First-principles data

Ti$_{2}$Si$_{3}$C$_{5}$ (No. 160), +3% biaxial strain in the (0001) plane / r2SCAN / calculated E$_{g}$^dir: 1.724 eV
Ge3N2O3 (Cmc21) / HSE06@PBE / calculated E$_{g}$^dir: 2.835 eV
SnSiO$_{4}$ (No. 65), -1% biaxial strain in the (001) plane / r2SCANh / calculated E$_{g}$^dir: 3.998 eV
Mg$_{3}$SSe$_{2}$ (No. 156) / PBE0@PBE / calculated E$_{g}$^dir: 4.211 eV
B2 KBr / HSE06@PBE / calculated E$_{g}$^dir: 5.544 eV [measured: KBr (NaCl structure, Fm-3m): band gap 7.49 eV]
zinc-blende BP (F-43m), -3% biaxial strain in the (001) plane / PBE / calculated E$_{g}$^dir: 3.274 eV [measured: BP (F-43m): smallest direct gap 4.25 eV (film, photo- and electroreflectance)]
CdCsF2I (Pmmm), -1% (001) biaxial strain / PBE+D3(BJ) / calculated E$_{g}$^dir: 2.370 eV
stishovite (SiO2) (P42/mnm), +3% uniaxial strain along [110] / GW (G0W0@PBE) / calculated E$_{g}$^dir: 7.604 eV [measured: unstrained SiO2 (P42/mnm): optical gap 8.75 eV (single crystal, 290 K, optical absorption threshold)]
SnO2 (P42/nmc) / PBE / calculated E$_{g}$^dir: 0.920 eV [measured: SnO2 (rutile, P42/mnm): band gap 3.8 eV (powder, UV-vis-NIR diffuse reflectance)]
HfZrO$_{4}$ (hafnium zirconium oxide) (No. 4), +1.2% biaxial strain in the (001) plane / PBE / calculated E$_{g}$^dir: 4.184 eV
Si$_{3}$C$_{5}$, 2D sheet / PBE / calculated E$_{g}$^dir: 1.146 eV
WMo$_{3}$S$_{6}$Se$_{2}$ (No. 25), +3.6% shear strain between [100] and [001] / PBE+rVV10L / calculated E$_{g}$^dir: 1.283 eV
InAlP2 (P-4m2) / PBEsol / calculated E$_{g}$^dir: 1.649 eV [measured: Al0.5In0.5P (alloy, F-43m): smallest direct gap 2.69 eV (film, 5 K)]
In$_{2}$GaAlN$_{4}$ (indium gallium aluminum nitride) (No. 6), +3% biaxial strain in the (010) plane / r2SCAN / calculated E$_{g}$^dir: 0.859 eV
wurtzite BeTe (No. 186), -2.25% biaxial strain in the (0001) plane / HSE06@PBE / calculated E$_{g}$^dir: 3.832 eV [measured: unstrained BeTe (F-43m): smallest direct gap 4.2 eV]
TiSn2O6 (C2) / HSE06 / calculated E$_{g}$^dir: 4.682 eV